Computed values

CoNi3Si4 (space group R3) was studied in PBE, where its density of states within about 0.2 eV of the Fermi level equals 0.302 states/eV per atom. Within PBEsol, B2 CoFe (space group Pm3̄m) (+3% uniaxial deformation along [111]) is found to have a net magnetic moment of 2.24 μB/atom. Measurements on unstrained CoFe (ordered CsCl type, Pm-3m) find a saturation moment per atom of 2.5 μB (298 K, atomically ordered, approximate value). Fe₃SeO₆ (space group P1̄) was studied in PBE+U, where its volume equals 11.2 Å³/atom. Within r²SCAN+D3(BJ), bismuth chloride (space group P6₃/m) is found to have a mean electron effective mass of 0.78 m_e. α-quartz germanium dioxide was studied in PBEsol (remark: without LO-TO splitting), where its highest zone-center phonon frequency equals 902 cm-1. When GeO2 (P3221) is measured, the highest zone-centre phonon is 960 cm⁻¹ (Raman). zinc-blende FeO (space group F-43m) (on the lattice of ZnO) was studied in LDA, where its bulk modulus equals 166 GPa. As measured, unstrained FeO (wüstite, Fm-3m) has a bulk modulus of 153 GPa (298 K, isothermal, K' fixed at 4). LaBiAl2O6 (space group R32) was studied in MACE-MPA-0+D3(BJ) (machine-learned potential), where its volume equals 11.0 Å³/atom. Within PBE+D3(BJ), SbI₃Cl₈ (space group P1̄) (+1% uniaxial deformation along [100]) (remark: doubtful) is found to have a hole mass (harmonic mean over directions) of 3.196 m_e.